Compound & Space group & Case & experimental value & Functional & Remark & Result \\
\hline
monoclinic lanthanum nickel zinc oxide (La$_2$NiZnO$_6$) & C2/m, #12 & - & - & DFT-r2SCAN & - & electron effective mass 1.01 m_e \\
cubic intermetallic YAu$_2$Al & Fm$\bar{3}$m, #225 & - & - & DFT (LDA) & - & volume 18.6 Å³/atom \\
monoclinic strontium calcium rhodium oxide (SrCaRh$_2$O$_6$) & C2/m, #12 & - & - & SevenNet-0 (machine-learned potential) & - & shear modulus (Hill average) 57.41 GPa; Young's modulus (Hill average) 151.5 GPa; Poisson's ratio (Hill average) 0.320; longitudinal speed of sound in a polycrystal 6.037 km/s; transverse speed of sound in a polycrystal 3.108 km/s; elastic Debye temperature 452.6 K \\
trigonal NiSb$_4$Te$_7$ & P$\bar{3}$m1, #164 & at a pressure of 8 GPa & - & r²SCAN+rVV10 & - & change in volume -13.45 % \\
La2ScInO6 & P21/c & at 9 GPa & - & DFT-r2SCAN & doubtful & hole mass (harmonic mean over directions) 1.250 m_e \\
Sr2PtI & P21/m & - & - & DFT-HSE06 & - & density of states within about 0.2 eV of the Fermi level 0.296 states/eV per atom \\
rhombohedral strontium indium tin oxide (SrIn$_2$SnO$_6$) & R$\bar{3}$, #148 & (0001) plane strained biaxially by +1%, remaining dimensions unchanged & - & DFT-r2SCAN & doubtful & hole mass (harmonic mean over directions) 2.466 m_e \\
tetragonal intermetallic Ru$_8$Ga & I4/mmm, #139 & - & - & DFT-PBEsol & - & bulk modulus 296 GPa \\
tetragonal sodium tin lead bromide (Na$_4$SnPb$_3$Br$_{12}$) & I4/m, #87 & - & - & DFT-HSE06 & - & volume 37.2 Å³/atom \\
ScAl6GaN8 & P3m1 & +3.6% uniaxial strain along [0001] & - & DFT-HSE06 & - & onset of strong absorption (10 per μm) 4.945 eV; reflectance at 589 nm 13.10 %; refractive index at 589 nm 2.134; extinction coefficient at 589 nm 0.000; refractive index at 193 nm 2.542; extinction coefficient at 193 nm 0.535 \\
tetragonal intermetallic MgAu$_5$Zn$_2$ & I4/mmm, #139 & constrained to the MgAu$_5$Ag$_2$ lattice & - & vdW-DF3-opt2 & - & density of states within about 0.2 eV of the Fermi level 0.299 states/eV per atom \\
Au2Cu3NiGa2 & Amm2 & - & - & HSE12+SOC & - & theoretical band gap 0.00 eV \\
monoclinic Ge$_4$Se$_3$Te & Pm, #6 & uniaxial [010] strain of +1.6% & - & DFT (LDA) & - & theoretical smallest direct gap 0.643 eV \\
orthorhombic magnesium zinc lanthanum germanide (MgZnLa$_2$Ge$_2$) & Immm, #71 & constrained to the MgZnLa$_2$Sn$_2$ lattice & - & PET-MAD-S 1.6 (machine-learned potential) & - & bulk modulus 33 GPa \\
orthorhombic cobalt boride (Co$_5$B$_2$) & Cmmm, #65 & - & - & rVV10 & doubtful: it relaxed to a cell whose proportions differ from the given one's by over 8% & magnetic moment 0.77 μB/atom \\
hexagonal Bi$_2$Si$_3$O$_9$ & P6$_3$/m, #176 & at a pressure of 4 GPa & - & GW (G0W0 from HSE06) & - & theoretical band gap 5.96 eV \\
wurtzite ZnTe & - & - & volume = 27.59 Å³/atom (diffraction) & DFT (LDA) & - & volume 26.7 Å³/atom \\
monoclinic intermetallic Co$_4$Ni$_3$Cu & P2/m, #10 & - & - & PBEsol+SOC & - & theoretical band gap 0.00 eV \\
triclinic C$_{16}$H$_{10}$ZnN$_4$O$_2$ & P$\bar{1}$, #2 & uniaxial [100] strain of -2.4% & - & r²SCAN+D3(BJ) & doubtful: the cell isn't fully relaxed & electron effective mass 6.43 m_e \\
orthorhombic tantalum niobium tungsten selenide (TaNb$_2$WSe$_8$) & Pmm2, #25 & - & - & OFR2 & doubtful: it includes the strain energy of another functional's geometry & formation energy -0.83 eV/atom \\
Ta8Nb2Pd & C2/m & - & - & SevenNet-0 (machine-learned potential) & without LO-TO splitting & highest zone-center phonon 141 cm-1 \\
monoclinic Ga$_5$AlN$_2$As$_4$ & Cm, #8 & uniaxial [001] strain of -3% & - & PET-OMAD-S (machine-learned potential) & - & volume 18.0 Å³/atom \\
LiRhSi2O6 & R3 & - & - & DFT-PBEsol & - & formation energy -2.06 eV/atom \\
tetragonal intermetallic PtCdIn & P4/nmm, #129 & - & - & r²SCAN-L & - & theoretical band gap 0.00 eV \\